Computed values

- MnRhPdGa [F-43m]: DFT-PBEsol (remark: doubtful: the cell is unstable against strain in DFT) single-crystal elastic constant C11 154.3 GPa, single-crystal elastic constant C12 207.4 GPa, single-crystal elastic constant C44 104.0 GPa
- Ti₃NbO₈ [Cmmm]: MACE-MPA-0 (machine-learned potential) (remark: without LO-TO splitting) highest Γ-point phonon frequency 620 1/cm
- ZrPtSi3 [P2/m], on the lattice of ZrNiSi3: HSE03 calculated band-gap energy 0.00 eV
- MgHg₂S₃ [Cc]: SevenNet-0 (machine-learned potential) atomic volume 25.7 Å^3/atom
- CaCo2Si2 [I4/mmm]: DFT-PBEsol K_0 124 GPa
- C₂H₉N₁₁O₈ [C2/c]: rVV10 (remark: without LO-TO splitting) highest Γ-point phonon frequency 3485 1/cm
- C₄H₉NO₄Se [Pc], biaxially strained by +1.6% in the (001) plane, cell otherwise fixed: r2SCAN+D3(BJ) mean distance to the closest neighbouring atom 1.153 Å, shortest center-to-vertex distance in the H coordination polyhedron 1.024 Å, distance from hydrogen to the furthest atom in its first coordination sphere 1.092 Å
- CO₂ (carbon dioxide) [R-3c], at p = 1 GPa: GW (G₀W₀@r2SCAN) calculated smallest direct gap 10.70 eV
- NbAg₅Zn₄ [P4/mmm]: DFT-PBEsol calculated band-gap energy 0.00 eV
- Cs2NaYbCl6 [Fm-3m]: r2SCAN+rVV10 (remark: 4f levels left out) calculated band-gap energy 5.95 eV; vs expt.: Cs2NaYbCl6 (Fm-3m): optical gap = 4.12 eV (nanostructure, UV-vis absorption)
- Mn₂Fe₅Co [P4mm]: DFT-HSE06 (remark: doubtful: it includes the strain energy of another functional's geometry) formation energy per atom 0.36 eV/atom
- HBr (hydrogen bromide) [P6₃/mmc]: r2SCAN+D3(BJ) calculated smallest direct gap 1.443 eV
- Ca2MgTe3 [Immm]: RS-DDH calculated smallest direct gap 2.782 eV
- C₂F₆Hg₂O₆S₂ [P-1], at p = 1.5 GPa: rVV10 calculated smallest direct gap 3.202 eV
- Bi₄Se₃ [R-3m]: r2SCAN+D3(BJ) atomic volume 30.8 Å^3/atom
- Rb2Cu2STe [Amm2], -1.5% uniaxial strain along [010]: DFT-HSE06 calculated band-gap energy 2.50 eV
- C10H3Br2Cl2IN2 [P1], at 2 GPa: r2SCAN+D3(BJ) a-axis length 6.427 Å, b 8.840 Å, lattice parameter c 11.09 Å, ρ 2.904 g/cc, mean distance to the closest neighbouring atom 1.400 Å, shortest center-to-vertex distance in the N coordination polyhedron 1.316 Å; vs expt.: C10H3Br2Cl2IN2 (P1): a = 6.89, b = 9.064, c = 11.774 Å (single crystal, 110 K, single-crystal X-ray diffraction, on the paper's own axes)
- GaAl₃Sb₄ [P-43m]: DFT (LDA) harmonic mean of the directional hole effective masses 0.142 m_0
- Sr3CaNi4O8 [Pm]: rigid-ion Morse (force field) K_0 109 GPa
- LiLaO₂ [R-3m]: DFT-PBEsol formation energy per atom -2.72 eV/atom
- Sb6TeO12 [R-3]: DFT-PBEsol atomic volume 15.7 Å^3/atom
- TlFeSe₂ [C2/m]: optB86b-vdW (remark: not the ground state; doubtful) density of electronic states g(E) within roughly 0.2 eV on either side of the Fermi level 0.657 states/eV per atom
- Mo₈Ni [I4/mmm]: DFT-PBEsol K_0 267 GPa
- Bi₂SbS₄ [Imma], -1% uniaxial strain parallel to [100]: PET-OMat-S (machine-learned potential) atomic volume 27.1 Å^3/atom
- Pb₄CdTe₅ [C2/m], at p = 6 GPa: TASK calculated smallest direct gap 1.642 eV
- Mn₂CoSn [F-43m]: LAK density of electronic states g(E) within roughly 0.2 eV on either side of the Fermi level 0.158 states/eV per atom, ⟨v_F⟩ 10.51 10⁵ m/s, spin polarisation near the Fermi level 94.91 %, largest on-site spin moment 3.838 μB
- MnCu3Zn4 [P4/mmm], -0.75% biaxial strain in the (100) plane: r2SCAN+SOC density of electronic states g(E) within roughly 0.2 eV on either side of the Fermi level 0.362 states/eV per atom, largest on-site spin moment 3.345 μB, largest single-atom μ_orb (magnitude) 0.005 μB
- Nb₅Te₂ [I4/mmm], +1% (001) biaxial strain: MS0 density of electronic states g(E) within roughly 0.2 eV on either side of the Fermi level 0.837 states/eV per atom
- Li₂MgF₄ [Cmmm]: DFT-HSE06 formation energy per atom -3.28 eV/atom
- Mn₂N (dimanganese nitride) [Pnnm], +2% (001) biaxial strain: DFT-HSE06 net magnetization 2.19 Bohr magnetons per atom
- CaLaRu₄Ge₄ [P4/mmm]: PBEsol+DMFT largest lasting magnetic moment of any d shell in the paramagnetic regime 0.090 μB, max. instantaneous d moment 1.452 μB, quasiparticle mass enhancement 1.112
- Fe₃Cu₂Co₂ [C2/m], cell parameters taken from Ru₃Cu₂Co₂: DFT-PBEsol mean distance to the closest neighbouring atom 2.527 Å, average of the 12 shortest interatomic distances from the Fe site 2.581 Å